First-principles data

## rhombohedral Ag3YTe3 (space group R3m)
evGW0 results
theoretical band gap: 1.1 eV

## monoclinic InTbF4 (space group Cm)
r²SCAN results
remark: 4f levels left out
theoretical band gap: 2.8 eV

## monoclinic AlGaO3 (space group C2/m)
G0W0 with spin-orbit coupling results
theoretical band gap: 6.2 eV
experiment: AlGaO3 (alloy, R-3c): band gap = 6.45 eV (film, XPS energy-loss onset)

## monoclinic B2S3 (boron sulfide) (space group Cc)
HSE results
theoretical band gap: 3.0 eV
experiment: B2S3 (phase not stated): band gap = 3.7 eV

## triclinic BaRb2GeTe4 (space group P1)
HSE results
theoretical band gap: 1.9 eV

## trigonal Nb3SnK2O9 (space group P3m1)
GGA-PBEsol results
theoretical band gap: 0.0 eV

## cubic ordered Sr0.75Ca0.25O (space group Pm-3m)
DD-r2SCANH with spin-orbit coupling results
theoretical band gap: 6.2 eV

## triclinic Cu4B9Se9 (space group P-1)
r2SCANh results
theoretical band gap: 1.9 eV

## Ca7Ge4Cl28 (space group P-1)
HSE results
theoretical band gap: 5.0 eV

## monoclinic SnGa4O8 (space group C2/m)
HSE results
theoretical band gap: 4.0 eV

## orthorhombic ZrLu2O5 (space group Cmc2_1)
r2SCAN0 results
theoretical band gap: 7.0 eV

## monoclinic Pt2MgBaO6 (space group C2/m)
HSE results
theoretical band gap: 3.9 eV

## tetragonal Sn4Si25 (space group I-4), no spin
r²SCAN results
theoretical band gap: 0.0 eV

## hexagonal NbKSe2 (space group P6_3/mmc)
HSE results
theoretical band gap: 1.1 eV

## AcH2 (space group Fm-3m)
r²SCAN results
theoretical band gap: 0.0 eV

## tetragonal NdAg2Zn2As3O12 (space group I4_1/acd)
r²SCAN results
remark: 4f levels left out
theoretical band gap: 1.7 eV

## trigonal SiC (silicon carbide) (space group P-3m1)
HSE results
theoretical band gap: 1.1 eV
experiment: SiC (8-layer polytype, P63mc): band gap = 2.8 eV (optical)

## BaSrMgMoO6 (space group F-43m)
GGA-PBEsol results
theoretical band gap: 2.1 eV

## monoclinic WTiO4 (space group P2_1/m)
r²SCAN results
remark: without spin-orbit coupling
theoretical band gap: 0.0 eV

## cubic Ru2MnTa (space group Fm-3m)
r²SCAN results
theoretical band gap: 0.0 eV

## tetragonal ReAlZnN4 (space group I-4)
HSE results
theoretical band gap: 2.3 eV

## RbBaYWO6 (space group P42/mmc)
HSE results
theoretical band gap: 3.9 eV

## OsIr2ZnGa2Ge2 (space group P-4n2)
HSE results
theoretical band gap: 0.3 eV

## monoclinic Mo2TaY5O16 (space group P2/c)
HSE results
theoretical band gap: 2.9 eV